DFT results

formula  space group  case  observed  method  remark  result
RuAl<sub>2</sub>  No. 70  biaxially strained by -2% in the (001) plane  -  GGA-PBEsol  -  volume 13 Å3/atom
SrGdF<sub>5</sub>  No. 123  -  -  GGA-PBEsol  -  density 6.113 g/cm3; avg. NN distance r<sub>NN</sub> 2.407 angstrom; unit cell dimension a 3.842 angstrom; unit-cell parameter c 6.255 angstrom; average nearest-neighbor distance at the 8-coordinate Gd site 2.299 angstrom
HfPtS4  P1  -  -  r²SCAN+D3(BJ)  -  unit cell dimension a 6.841 angstrom; unit-cell parameter b 6.923 angstrom; unit-cell parameter c 11.06 angstrom; density 6.708 g/cm3; avg. NN distance r<sub>NN</sub> 2.424 angstrom; shortest Hf–neighbor distance in the first coordination shell 2.465 angstrom
GaBPAs  R3m  +2.4% biaxial strain in the (0001) plane  -  GW (G0W0 from r²SCAN)  -  computed energy gap 1.6 eV
PbZn4Se2Te3  C2/m  at 1.5 GPa  -  r²SCAN  -  unit cell dimension a 13.33 angstrom; unit-cell parameter b 3.985 angstrom; unit-cell parameter c 9.910 angstrom; density 7.276 g/cm3; avg. NN distance r<sub>NN</sub> 2.749 angstrom; average nearest-neighbor distance at the 6-coordinate Pb site 3.013 angstrom
Sc<sub>3</sub>Al<sub>2</sub>N<sub>5</sub>  No. 119  -  -  MGGAC  -  electron effective mass 0.90 m_0
C6H18Si2S  C2/c  -  -  r²SCAN+rVV10  -  computed energy gap 5.1 eV
Rb<sub>2</sub>MgCdF<sub>6</sub>  No. 225  -  -  vdW-DF-cx  -  incompressibility 62 GPa
Zn3STe2  P3m1  +0.5% uniaxial strain along [1-100]  -  GLLB-SC  -  electron effective mass 0.15 m_0
FePt5Zn4  P4/mmm  -  -  PBEsol+DMFT  -  computed energy gap 0.0 eV
FeCo<sub>3</sub>Ni<sub>12</sub>  No. 123  -  -  EAM (force field)  -  incompressibility 175 GPa
CoCu<sub>7</sub>  No. 225  -  -  MS1  not the ground state; doubtful  volume 11 Å3/atom
Rb<sub>2</sub>MnF<sub>5</sub>  No. 123  -  ordered moment 3.3 μB (for Mn, neutron powder diffraction)  HSE  -  highest spin moment of any atom 3.766 μB
CoAgBi<sub>6</sub>  No. 148  -  -  PET-OMat-S (machine-learned potential)  -  G<sub>H</sub> 7.18 GPa; polycrystalline Young's modulus (Hill) 20.59 GPa; elastic stiffness coefficient c<sub>11</sub> 67.75 GPa; elastic stiffness coefficient c<sub>12</sub> 55.42 GPa; elastic stiffness coefficient c<sub>13</sub> 42.93 GPa; elastic stiffness coefficient c<sub>33</sub> 56.34 GPa
VCr<sub>5</sub>RhNi  No. 25  -  -  GGA-PBEsol  -  density 8.389 g/cm3; avg. NN distance r<sub>NN</sub> 2.266 angstrom; unit cell dimension a 4.534 angstrom; unit-cell parameter b 4.539 angstrom; unit-cell parameter c 4.545 angstrom; average nearest-neighbor distance at the 14-coordinate Cr site 2.638 angstrom
LiNbO3-type MgTiO<sub>3</sub>  -  uniaxial [1-100] strain of +2.25%  unstrained MgTiO3 (R-3): volume 10.25 Å³/atom (diffraction)  SevenNet-0 (machine-learned potential)  -  volume 11 Å3/atom
BaCu<sub>2</sub>BiSb  No. 59  -  -  GGA-PBEsol  -  volume 24 Å3/atom
Na<sub>5</sub>H<sub>4</sub>F  No. 166  biaxially strained by -0.5% in the (0001) plane  -  mBJ  -  hole effective mass (harmonic mean over directions) 4.591 m_0
ZnTiBr<sub>6</sub>  No. 148  -  -  GGA-PBEsol  -  formation energy -1.1 eV/atom
Hg<sub>3</sub>Zn<sub>3</sub>S<sub>4</sub>Se<sub>2</sub>  No. 156  -  -  Stillinger-Weber (force field)  without LO-TO splitting  highest Γ-point phonon frequency 445 1/cm
FeNi6  R-3m  -  -  r²SCAN-L  -  total magnetic moment per atom 0.9 μB per atom
AgAlS<sub>2</sub>  No. 38  -  AgAlS2 (chalcopyrite, I-42d): band gap 3.13 eV  HSE  -  computed minimum direct energy gap 1.102 eV
Cd<sub>5</sub>Hg<sub>2</sub>STe<sub>6</sub>  No. 8  -  -  Stillinger-Weber (force field)  without LO-TO splitting  highest Γ-point phonon frequency 340 1/cm
Pt<sub>2</sub>Re<sub>2</sub>Se<sub>5</sub>Te<sub>3</sub>  No. 156  -  -  rev-vdW-DF2  -  DOS within ~0.4 eV of E<sub>F</sub> 0.673 states/eV per atom; DOS spin polarization near E<sub>F</sub> 2.83 %